- ZnTe (space group P6422): HSE06 calculated band gap Eg 1.29 eV [observed: ZnTe (F-43m): band gap 2.26 eV (bulk)]
- Nb₂TaVGe₄Sb₄ (space group #107): r2SCAN a 5.250 Å, c-axis length 16.28 Å, ρ_calc 8.847 g/cm³, mean NN distance 2.729 Å
- Sn₂Pb₂SSe₃ (space group #156), at 3 GPa: LDA calculated minimum direct band gap 0.429 eV
- SnZnSSe (space group #156): r2SCAN+rVV10 electron band mass 0.57 m0
- TaNbW₂Co₈ (space group #156): r2SCAN volume 12.0 A^3/atom
- Co₂Cu₃Pt₃ (space group #6): EAM (force field) Voigt–Reuss–Hill shear modulus 50.46 GPa, E_Hill 138.6 GPa, Hill-averaged Poisson ratio 0.373, polycrystalline longitudinal elastic wave velocity vl 4.073 km s⁻¹, transverse acoustic velocity vT in polycrystalline form 1.832 km s⁻¹, Debye temperature derived from elastic moduli 266.2 K
- HgCdTe₂ (space group #115): r2SCAN incompressibility 40 GPa
- La₆FeCoC₈ (space group #2): BEEF-vdW (remark: doubtful: it includes the strain energy of another functional's geometry) E_f -0.28 eV atom⁻¹
- FePd₆Sb (space group #123): r2SCAN magnetic moment 0.59 μB/atom
- CoPSe (space group P21/c), at 6 GPa: HSEsol calculated band gap Eg 0.86 eV
- NbWS₃Se (space group #156): rVV10 incompressibility 55 GPa
- TeO3 (space group R-3c), -1.6% uniaxial strain along [0001]: PBEsol volume 11.7 A^3/atom [observed: unstrained TeO3 (R-3c): volume 11.35 Å³/atom (diffraction)]
- CdAg3 (space group C2/m): PET-OMAD-S (machine-learned potential) volume 17.3 A^3/atom
- Nb₈Re (space group #139): MACE-MPA-0 (machine-learned potential) volume 17.7 A^3/atom
- ZrNi2Ge (space group P63/mmc): LDA mean density of states in a window of roughly ±0.2 eV centred on EF 0.722 states/eV per atom
- MnNiSi (space group #194): r2SCAN (remark: doubtful) orbital magnetic moment of the most magnetic element 0.006 μ_B
- VAs₂ (vanadium diarsenide) (space group #139): HSE06 Debye temperature derived from elastic moduli 434.0 K
- Ta₄B₃P (space group #166): r2SCAN ρ_calc 12.49 g/cm³, mean NN distance 2.304 Å, a 3.326 Å, c-axis length 32.78 Å, mean B-site bond distance (CN = 6) 2.292 Å
- BaSc₂HfO₆ (space group #123): r2SCAN E_f -3.16 eV atom⁻¹
- TiAuAg (space group #107): MACE-MPA-0 (machine-learned potential) (remark: doubtful: the cell is unstable against strain in DFT) Voigt–Reuss–Hill shear modulus 46.55 GPa, E_Hill 125.8 GPa, second-order elastic constant C11 160.4 GPa, second-order elastic constant C12 145.4 GPa, second-order elastic constant C13 102.6 GPa, second-order elastic constant C33 245.2 GPa
- Lu2C2N4O (space group C2/c), -1.5% biaxial strain in the (001) plane, other dimensions held: PBEsol calculated band gap Eg 3.40 eV
- CaCu₂Sn₂ (space group #139): HSE06 mean density of states in a window of roughly ±0.2 eV centred on EF 0.280 states/eV per atom
- Al₂BAs₃ (space group #44): PBEsol lowest zone-center optical phonon frequency (negative if imaginary) 88.50 cm^-1
- In2Cu2Sn3 (space group I4/mmm): PBEsol E_f 0.09 eV atom⁻¹